Calculated properties

compound, space group, system, expt., functional, remark, result
monoclinic ordered Ta0.5Nb0.5I3Br, C2, -, -, PET-OMAD-S+D3(BJ) (machine-learned potential), -, volume 30.0 Å³ per atom
orthorhombic Hf2O5Ti, Cmc2_1, at 8 GPa, -, PBEsol+U, "doubtful: the cells may differ in a second way, such as a distortion that only some of them made, so their differences needn't come from the stated change", largest spin moment on one atom 1.548 μB
tetragonal carbon disulfide, P4_2/mnm, -, -, vdW-DF, -, lowest optical phonon at the zone centre (negative if imaginary) 62.34 cm⁻¹
tetragonal O6Ru2V, P4_2/mnm, -, -, GGA-PBEsol, -, energy of formation -1.55 eV per atom
Ag9InSn2, P-6m2, -, -, DFT-LDA, doubtful: it includes the strain energy of another functional's geometry, energy of formation 0.08 eV per atom
rhombohedral BaCoLa2O12SrTe2, R3, -, -, r²SCAN, doubtful, hole mass (harmonic mean over directions) 7.687 m_e
monoclinic CoFe2Mn3, P2/m, "-1.5% biaxial strain in the (010) plane, other dimensions held", -, HSE, -, density of states within about 0.4 eV of the Fermi level 0.318 states/eV per atom; largest spin moment on one atom 3.420 μB
rhombohedral GeS6Sn2, R-3, at 4 GPa, -, r²SCAN+rVV10, -, volume 20.0 Å³ per atom
hexagonal lanthanum oxysulfide, P-3m1, +3% biaxial strain in the (0001) plane, -, GGA-PBEsol, -, calculated smallest direct gap 3.327 eV
cubic CrRh3, Pm-3m, spins tetrahedral, -, HSE, -, net moment 0.00 μB per atom
monoclinic Br4I2K2Ti, C2/m, -, -, DFT-LDA, -, hole mass (harmonic mean over directions) 0.726 m_e
rhombohedral As4BGa4Sb, R3m, -, -, MACE-MPA-0 (machine-learned potential), -, shear modulus (Hill average) 30.95 GPa; Young's modulus (Hill average) 80.26 GPa; elastic constant C11 106.5 GPa; elastic constant C12 45.60 GPa; elastic constant C13 39.50 GPa; elastic constant C33 130.9 GPa
tetragonal IrMn8, I4/mmm, -, -, GGA-PBEsol, not the ground state; doubtful, shear modulus (Hill average) 158.6 GPa; Young's modulus (Hill average) 408.1 GPa; elastic constant C11 566.0 GPa; elastic constant C12 144.3 GPa; elastic constant C13 246.9 GPa; elastic constant C33 461.4 GPa
CuIn4AlO8, F-43m, -, -, BEEF-vdW, -, calculated band gap 0.00 eV
orthorhombic AgSnZr, Pnma, -, -, r²SCAN, -, density of states within about 0.4 eV of the Fermi level 0.401 states/eV per atom
triclinic C20H14F4O4, P-1, at 2 GPa, "C20H14F4O4 (P-1) at ambient pressure: volume 10.56 Å³/atom (203 K, diffraction)", rVV10, -, volume 8.8 Å³ per atom
RuCoCuAl, P4mm, -, -, MACE-MPA-0 (machine-learned potential), -, volume 12.5 Å³ per atom
hexagonal HfO6Sc2Sr, P-6m2, -, -, r²SCAN, -, volume 14.2 Å³ per atom
monoclinic Pt4Sc3Zn2, C2/m, -, -, r²SCAN, -, energy of formation -1.07 eV per atom
tetragonal Cd4PbS5, I4/mmm, -, -, EV93, -, density of states within about 0.2 eV of the Fermi level 0.052 states/eV per atom
tetragonal CFe2RuZn, P4/mmm, +2.4% uniaxial strain along [001], -, GGA-PBEsol, -, density of states within about 0.2 eV of the Fermi level 0.685 states/eV per atom; spin polarisation near the Fermi level -46.02 %; largest spin moment on one atom 1.878 μB; magnetocrystalline anisotropy (positive for an easy axis) 0.270 meV/atom; magnetocrystalline anisotropy per volume (positive for an easy axis) 3.793 MJ/m³; orbital moment of the most magnetic element 0.061 μB
tetragonal Mn2NbW, P4/mmm, P4/mmm order with 67% unlike pairs, -, r²SCAN, -, volume 13.7 Å³ per atom
carbon dioxide-III, -, +2.4% uniaxial strain along [100], "unstrained CO2 (Pa-3): volume 14.82 Å³/atom (150 K, diffraction)", HSE06+D3, -, volume 15.4 Å³ per atom
orthorhombic C6H6N2O2, Pna2_1, at 2 GPa, "C6H6N2O2 (Pna21) at ambient pressure: volume 9.22 Å³/atom (100 K, diffraction)", rVV10, -, volume 8.4 Å³ per atom
D019 SnTi3, P6_3/mmc, -, -, TASK, "doubtful: the average over energy may be far from the value at the Fermi level itself, and can even change the other way", density of states within about 0.2 eV of the Fermi level 0.950 states/eV per atom
monoclinic Bi2MgO4, C2/m, at 4.5 GPa, -, LAK, -, calculated band gap 2.28 eV
tetragonal BeCu2GeS4, I-4, -, -, HSE, -, onset of strong absorption (10 per μm) 3.132 eV; reflectance at 589 nm 20.51 %; refractive index at 589 nm 2.656; extinction coefficient at 589 nm 0.000; refractive index at 193 nm 2.852; extinction coefficient at 193 nm 1.412
trigonal Mg3S2Te, P-3m1, -, -, CHGNet 0.3.0 (machine-learned potential), -, volume 20.7 Å³ per atom
triclinic NOTi10, P-1, "+2% uniaxial strain along [001], other dimensions held", -, HSE, -, "density of states within about 0.4 eV of the Fermi level 0.475 states/eV per atom; energy relative to the unstrained cell 5.219 meV/atom; uniaxial stress, positive in tension 5.408 GPa"
hexagonal As2MnSc6, P-62m, -, -, PET-OMat-S (machine-learned potential), -, lowest optical phonon at the zone centre (negative if imaginary) 116.3 cm⁻¹
orthorhombic Al2Ti, Pmmn, "+1.5% biaxial strain in the (001) plane, other dimensions held", -, rSCAN, -, density of states within about 0.2 eV of the Fermi level 0.623 states/eV per atom
tetragonal Ga6InP7, I-4m2, +1% biaxial strain in the (110) plane, -, HSE, -, calculated band gap 2.13 eV